* trilithium nitride (P6/mmm): r2SCANh computed least direct gap 2.29 eV
* Cs2CO3 (P21/c): r2SCAN volume 21.6 Å³ per atom [expt.: volume = 21.21 Å³/atom (diffraction)]
* Cr3Si-type V₃Ge: BEEF-vdW, with its ensemble's spread formation energy -0.31 eV per atom [expt.: formation enthalpy = -141.2 kJ/mol (cubic, 298 K)]
* full-Heusler GaVCo₂: r2SCAN cohesive energy 4.54 eV per atom
* chromium germanium carbide MAX phase: vdW-DF2 lattice constant a 3.044 Å, lattice constant c 12.183 Å [expt.: a = 2.954, c = 12.107 Å (295 K, powder XRD)]
* alpha-copper indium selenide: r2SCAN0 formation energy -0.70 eV per atom [expt.: formation enthalpy = -200 kJ/mol]
* Mn4Nb2O9 (P-3c1): revPBE+D3 (remark: D3 may have made this false) spin moment of Mn 3.96 μB [expt.: ordered moment = 5 μB (trigonal, for Mn, 4.2 K)]
* InGdBa₂Te₅ (Cmc2₁), on the r2SCAN+rVV10 structure: r2SCAN0 computed least direct gap 2.24 eV
* double perovskite caesium sodium bismuth chloride: MS2 volume 32.1 Å³ per atom [expt.: volume = 31.87 Å³/atom (298 K, diffraction)]
* AlNb₄C₃ (P6₃/mmc): rVV10 elastic constant C33 335 GPa, elastic constant C44 157 GPa, elastic constant C66 142 GPa
* dicesium chromate (Pnma): r2SCAN+rVV10 formation energy -2.21 eV per atom [expt.: formation enthalpy = -341.57 kcal/mol (298 K)]
* Al₂Fe₃Si₄ (Cmcm): rVV10 spin moment of Fe 0.00 μB
* scandium orthoaluminate perovskite: r2SCANh lattice constant a 5.212 Å, lattice constant b 7.193 Å, lattice constant c 4.917 Å [expt.: a = 5.232, b = 7.204, c = 4.937 Å (diffraction, on the paper's own axes)]
* Ag₂KSbS₃ (P-1), on the r2SCAN structure: evGW0 computed least direct gap 3.01 eV
* LiYF4 (I41/a): HSEsol computed least direct gap 10.32 eV [expt.: band gap = 10.0 eV (scheelite)]
* seligmannite (CuPbAsS₃): revPBE+D3 electronic permittivity 10.6
* palladium: HSE06+D3 lattice constant a 3.846 Å [expt.: a = 3.891 Å (fcc)]
* CaC2-type cerium dicarbide: MS2 volume 15.3 Å³ per atom [expt.: volume = 16.21 Å³/atom (diffraction)]
* dinickel orthosilicate spinel: r2SCAN spin moment of Ni 1.65 μB [expt.: Ni2SiO4 (Pnma): ordered moment = 2.08 μB (for Ni, 2 K, neutron powder diffraction)]
* wolframite-type MnMoO4 (P2/c): revPBE+D3 (remark: D3 may have made this false) electronic permittivity 13.2
* AlB2-type manganese diboride (P6/mmm): PBE formation energy -0.30 eV per atom [expt.: formation enthalpy = -94.14 kJ/mol, or -0.3252 eV/atom (298 K)]
* In₂Na₂GeS₆ (Cc): r2SCAN lattice constant a 12.164 Å, lattice constant b 7.928 Å, lattice constant c 12.398 Å, cell angle β 108.67 degrees [expt.: a = 12.165, b = 7.821, c = 12.236 Å (single crystal, 293 K, single-crystal X-ray diffraction, on the paper's own axes)]
* rock salt gadolinium monoarsenide: r2SCAN+D4 spin moment of Gd 7.03 μB
* 1T-nickel ditelluride: OFR2 formation energy -0.26 eV per atom [expt.: formation enthalpy = -0.304 eV/atom (298 K)]